Calculated properties

r2SCAN+rVV10 run on Er4Sb3 (I-43d) finished: bulk modulus = 77 GPa
DFT (r2SCAN) run on Y2InN (Cmcm) finished: surface energy of the lowest termination of the easiest face = 1.03 J/m², work function of the lowest termination of the easiest face = 3.00 eV
r2SCAN+U+rVV10 run on caesium manganese chloride (R-3m) finished: volume = 27.5 Å³ per atom [experiment: volume 27.94 Å³/atom (diffraction)]
DFT (r2SCAN) run on ScFeB4 (Pbam), S interstitial defect finished: binding energy of one added S atom = -6.25 eV, volume that one added S atom takes up = 17.2 Å³, change of the cell's net moment with one S atom added = 2.2 μB
DFT (r2SCAN) run on ordered Cd0.5Zn0.5Te (I-42d), neutral Zn-site vacancy, under zinc-rich conditions finished: defect formation energy = 2.72 eV
the study of a defect (r2SCAN, against HSE06's band edges, with one trapped carrier's self-interaction removed) run on tetragonal SiS2 (I-42d), Ga on Si's site finished: defect's formation energy in mid-gap, under the growth that favours it = 0.01 eV
r2SCAN+rVV10 run on Hg4In5Se (R-3m), (10-1) face finished: surface energy = 0.54 J/m²
HSE06 with spin-orbit coupling run on chalcopyrite CdSnP2 (I-42d) finished: band gap by HSE06 with spin-orbit coupling = 1.19 eV, inversion energy by HSE06 (negative if inverted) = 1.19 eV
HSE06 with spin-orbit coupling run on AgSbSe (Pnma) finished: computed band gap = 0.48 eV
the study of a defect (r2SCAN+rVV10, against HSE06's band edges) run on anti-Ruddlesden–Popper Ca4Bi2O, H interstitial defect finished: defect's formation energy in mid-gap, under the growth that favours it = 1.27 eV
r2SCAN+rVV10 run on δ-gallium monoselenide (P63mc) finished: bulk modulus = 32 GPa [experiment: GaSe (P-6m2): bulk modulus 28.6 GPa (the Reuss average, which is a lower bound, from measured elastic constants)]
BEEF-vdW, on RPBE's structures run on Ag8In2Sn (C2/m), (51-1) face, slab: large (remark: relaxed again to a volume 8% larger than its try's) finished: adsorption energy of H2O by BEEF-vdW = -0.15 eV, adsorption energy of NH3 by BEEF-vdW = -0.29 eV, adsorption energy of H2O less that of NH3 by BEEF-vdW = 0.137 eV
hybrid DFT (HSE06) run on InNb3O9 (Cc) finished: computed band gap = 3.73 eV
DFT (r2SCAN) run on Nb4ZnSi (P4/mcc), (112) face finished: surface energy = 2.33 J/m²
HSEsol run on Sc15Mo8ReO48 (Fmm2) finished: volume = 11.3 Å³ per atom
DFT (r2SCAN) run on Ta5Si3B (P63/mcm), (21-30) face finished: surface energy = 2.53 J/m²